Na3AgIn2 (Fd-3m), neutral Na-on-In antisite, 24-atom cell, from the pure elements by DFT-PBEsol (remark: doubtful) → formation energy 0.57 eV
CuAlTe2 (copper aluminum ditelluride) (R-3m), (11-20) facet, 7.9 Å thin film by DFT-PBEsol → calculated VBM–CBM gap 1.58 eV [expt.: bulk CuAlTe2 (I-42d): band gap 2.06 eV]
TiNbS4 (Cmmm), Cl substituting for S (next to 2 Nb and 1 Ti), 1 in 16 by DFT-r2SCAN → DOS within ~0.4 eV of EF 0.438 states/eV per atom
Li5Bi (R32), neutral Bi vacancy, 24-atom cell, Bi-rich by DFT-PBE → formation energy 2.48 eV
VSnSe4 (P2/m), 2D sheet, 2 ML by DFT (LDA) → net magnetization 0.11 μB/atom
rock-salt strontium telluride (Fm-3m) by DFT-PBEsol → E_form -1.74 eV/atom
delta-WN (P-6m2) by DFT-PBEsol → DOS within ~0.2 eV of EF 0.499 states/eV per atom, average Fermi velocity 7.244 10⁵ m/s
ordered Cs0.5Rb0.5O(100) (Imm2), 10.5 Å thin film by PBE+D4 (remark: doubtful: it includes the strain energy of another functional's geometry) → surface energy σ 0.42 J/m2
ordered Al0.75Ga0.25Te0.5Se0.25S0.25, 2D sheet by DFT (LDA) (remark: doubtful: it includes the strain energy of another functional's geometry) → mixing energy relative to isostructural Al4Te2SeS and Ga4Te2SeS sheets 13.24 meV per atom
Li2Na5AgO4 (C2/m) by MACE-MPA-0 (machine-learned potential) → isotropic shear modulus μ (Hill approximation) 15.24 GPa, Young's modulus E in the Hill approximation 40.52 GPa, highest phonon frequency at q = 0 for the cell used in the calculation 508.9 cm-1, ν_VRH 0.330, aggregate compressional wave velocity VP 4.635 km/s, S-wave velocity of the polycrystalline material 2.336 km/s
AgAl3, (11-20) film, about 10 Å thick, with Hg for the outermost Ag by DFT-r2SCAN → DOS within ~0.2 eV of EF 0.411 states/eV per atom
ordered W0.5Mo0.5S2 (Cmmm) by revTPSS → DOS within ~0.4 eV of EF 0.596 states/eV per atom
Hf4PtCd, (100) surface slab, ~12 Å slab cut parallel to {001} of the tetragonal parent structure, with Zr occupying the outermost Hf sites by DFT-r2SCAN → workfunction 4.04 eV
SnSi4C3Ge2 (P3m1), neutral C vacancy (site 2 of 3), pure-element reservoirs, 30-atom supercell by DFT-r2SCAN → formation energy 0.25 eV
ordered Ge0.25Si0.75(010) (Imm2), 19.2 Å layer with hydrogen surface passivation by DFT-PBEsol → ionisation energy 4.33 eV
zinc-blende cadmium selenide by WC → aggregate compressional wave velocity VP 3.635 km/s, S-wave velocity of the polycrystalline material 1.618 km/s, Debye temperature derived from elastic moduli 178.2 K [expt.: CdSe (P63mc): longitudinal speed of sound 3.68 km/s (polycrystal, 295 K, ultrasonic pulse-echo), transverse speed of sound 1.54 km/s (single crystal, 300 K, piezoelectrically active shear mode), Debye temperature 181 K]